Task: estimate the hybrid DFT (HSE06) result for PbHg₄Te₃Se₂ (space group C2/m).
Answer: density of states N(E) averaged over approximately EF ± 0.2 eV 0.214 states/eV per atom

Q: What does DFT (PBEsol) give for chalcopyrite zinc germanium diarsenide (space group I4̄2d) ((001) biaxial strain, ε = +3.6%)?
A: The total energy per atom referenced to zero strain is 17.36 meV atom⁻¹ and the ⟨σ∥⟩ (tension positive) is 3.299 GPa.

Q: What does DFT (PBEsol) give for Ge₄SnC₃ (space group P3m1)?
A: The ΔEf is 0.67 eV/atom.

Q: What does DFT (PBEsol) give for Mg₂Zn₃Se₄Te (space group R3m) (uniaxially strained by -3.6% along [11̄00])?
A: The calculated lowest direct bandgap is 0.280 eV.

Q: What does PET-MAD-S 1.6 (machine-learned potential) give for AgIn (space group P2₁/m)?
A: The V/N is 20.8 Å^3/atom.

Task: estimate the DFT (PBEsol) result for TlInZnSiTe₄ (space group I222) (uniaxially strained by +1% along [100]) (remark: without LO-TO splitting).
Answer: highest Γ-point phonon frequency 331 cm^-1

In experiments on unstrained SrFeO3 (cubic perovskite, Pm-3m), the highest zone-centre phonon is 559 cm⁻¹ (300 K, far-infrared ellipsometry).
Task: estimate the DFT (r2SCAN) result for cubic perovskite SrFeO3 (space group Pm-3m) (-1.5% biaxial strain in the (110) plane) (remark: without LO-TO splitting).
Answer: highest Γ-point phonon frequency 579 cm^-1

Q: What does SG4 give for Ba₂HfS₂Se₂ (space group I4/mmm)?
A: The V/N is 27.7 Å^3/atom.

Task: estimate the mBEEF result for Ti₂MoPt (space group P4/mmm).
Answer: V/N 15.3 Å^3/atom

Task: estimate the TPSS result for MoCo (space group P4/mmm) ((001) biaxial strain, ε = -1%).
Answer: density of states N(E) averaged over approximately EF ± 0.2 eV 0.599 states/eV per atom, average electron speed at the Fermi level 5.740 10⁵ m/s, total energy per atom referenced to zero strain 4.184 meV atom⁻¹ and ⟨σ∥⟩ (tension positive) -5.170 GPa

Q: What does GFN1-xTB (tight binding) give for In₄NP₂As (space group Pm) (remark: without LO-TO splitting)?
A: The highest Γ-point phonon frequency is 399 cm^-1.

Task: estimate the MACE-MPA-0 (machine-learned potential) result for CdMnCr4Se8 (space group F-43m).
Answer: ΔEf -0.55 eV/atom